{"formula": "alpha-quartz SiO2", "sg": "P3121, trigonal", "expt.": "shear modulus = 45 GPa (quartz), Young's modulus = 76 GPa (quartz, single crystal, whisker, along whisker axis), C11 = 86.8 GPa (296 K, ultrasonic pulse-echo), C12 = 6.99 GPa (alpha quartz, single crystal), C13 = 11.91 GPa (quartz, trigonal, single crystal, 298 K)", "xc": "r2SCAN", "G_VRH [GPa]": 43.56, "Hill-averaged Young's modulus [GPa]": 94.43, "elastic modulus C11 [GPa]": 85.69, "elastic modulus C12 [GPa]": 8.73, "elastic modulus C13 [GPa]": 11.89}
{"formula": "GeCrTe3", "case": "2D form, biaxially strained in plane by +2%", "xc": "PBE", "total magnetic moment per atom [μB per atom]": 0.60}
{"formula": "BaTaO3", "sg": "Pm-3m", "case": "-2% biaxial strain in the (111) plane", "xc": "MACE-MPA-0 (machine-learned potential)", "volume per atom [Å³/atom]": 13.9}
{"formula": "HfTi3O8", "sg": "P2", "case": "+3% biaxial strain in the (001) plane", "xc": "r2SCAN", "lattice parameter a [angstrom]": 4.780, "lattice parameter b [angstrom]": 5.733, "c [angstrom]": 4.857, "calculated density [g cm⁻³]": 5.616, "mean nearest-neighbour (NN) spacing [angstrom]": 1.907, "d_min(O–first shell) [angstrom]": 1.869}
{"formula": "Ru2CTe", "sg": "Pmn21, orthorhombic", "xc": "PBE", "calculated bandgap energy [eV]": 0.00}
{"formula": "YSc3InN5", "sg": "Cm, monoclinic", "case": "[010] axis strained uniaxially by +2.4%", "xc": "LDA", "volume per atom [Å³/atom]": 12.0}
{"formula": "V2Sb2Fe2O9", "sg": "P21/c, monoclinic", "xc": "PBE+U", "total magnetic moment per atom [μB per atom]": 0.00}
{"formula": "SmCo2Al3", "sg": "P6/mmm, hexagonal", "case": "ε_biax = +1% in the (0001) plane", "xc": "r2SCAN", "total magnetic moment per atom [μB per atom]": 1.13}
{"formula": "Ta2NbWAl12", "sg": "Pmmm, orthorhombic", "xc": "PBE", "remark": "doubtful: it includes the strain energy of another functional's geometry", "formation enthalpy [eV atom⁻¹]": -0.29}
{"formula": "Mn3SnN", "sg": "R-3m, rhombohedral", "xc": "PBE", "lattice parameter a [angstrom]": 5.563, "c [angstrom]": 7.081, "calculated density [g cm⁻³]": 7.809, "mean nearest-neighbour (NN) spacing [angstrom]": 2.151, "d_min(N–first shell) [angstrom]": 1.993, "longest N–neighbour distance in the first coordination sphere [angstrom]": 1.993}
{"formula": "PbGe3S2Se2", "sg": "Imm2", "xc": "optB88-vdW", "formation enthalpy [eV atom⁻¹]": -0.42}
{"formula": "PrMnB4", "sg": "Pbam, orthorhombic", "xc": "PBE", "lattice parameter a [angstrom]": 6.046, "lattice parameter b [angstrom]": 11.71, "c [angstrom]": 3.529}
{"formula": "ordered Co2Ti0.5Zr0.5Si2", "sg": "C2/m, monoclinic", "xc": "PBEsol", "calculated density [g cm⁻³]": 6.313, "mean nearest-neighbour (NN) spacing [angstrom]": 2.321, "lattice parameter a [angstrom]": 10.24, "lattice parameter b [angstrom]": 3.662, "c [angstrom]": 7.309, "β (conventional cell) [degrees]": 110.8}
{"formula": "Ti3AgS3", "sg": "P63/mmc, hexagonal", "xc": "PET-MAD-S 1.6 (machine-learned potential)", "volume per atom [Å³/atom]": 19.7}
{"formula": "ordered Ge0.75Si0.25", "sg": "P-4m2, tetragonal", "case": "[001] axis strained uniaxially by +2%", "xc": "PET-OMat-S (machine-learned potential)", "lowest zone-centre optic mode frequency (negative when imaginary) [1/cm]": 89.96}
{"formula": "W2TiS5Se", "case": "sheet", "xc": "LDA", "remark": "doubtful", "IP [eV]": 6.17}
{"formula": "GeC7", "sg": "P-43m, cubic", "xc": "revPBE", "reciprocal of the direction-averaged inverse hole effective mass [m_e]": 0.348}
{"formula": "ordered PbS0.5Se0.5", "sg": "P4/mmm, tetragonal", "expt.": "PbS0.5Se0.5 (alloy, Fm-3m): band gap = 0.33 eV (300 K)", "xc": "r2SCAN", "calculated bandgap energy [eV]": 0.62}
{"formula": "CoAgCu6", "sg": "P4/mmm, tetragonal", "xc": "PBE", "lattice parameter a [angstrom]": 3.704, "c [angstrom]": 7.307, "calculated density [g cm⁻³]": 9.076, "mean nearest-neighbour (NN) spacing [angstrom]": 2.549, "d_min(Ag–first shell) [angstrom]": 2.619, "longest Ag–neighbour distance in the first coordination sphere [angstrom]": 2.680}
{"formula": "ZrAs", "sg": "Fm-3m, cubic", "xc": "PBEsol", "elastic modulus C44 [GPa]": 36.34, "Voigt-Reuss-Hill Poisson ratio ν_VRH": 0.279, "longitudinal acoustic velocity (polycrystalline average) [km/s]": 5.600, "transverse sound velocity vt of the polycrystalline aggregate [km/s]": 3.099, "ΘD (elastic) [K]": 380.5}
{"formula": "CuGaO2", "sg": "Cmc21", "case": "at 7.5 GPa", "expt.": "CuGaO2 (R-3m) at ambient pressure: volume = 11.32 Å³/atom (diffraction)", "xc": "PBEsol", "volume per atom [Å³/atom]": 10.8}
{"formula": "ZrSn3S8", "sg": "R-3m", "case": "-1% uniaxial strain along [0001]", "xc": "RPBE", "calculated bandgap energy [eV]": 0.67}
{"formula": "SrMg4Ti", "sg": "P-6m2", "xc": "PBE", "calculated bandgap energy [eV]": 0.00}
{"formula": "Cs2Zn3N2Te", "sg": "P6/mmm, hexagonal", "xc": "PBE", "formation enthalpy [eV atom⁻¹]": -0.17}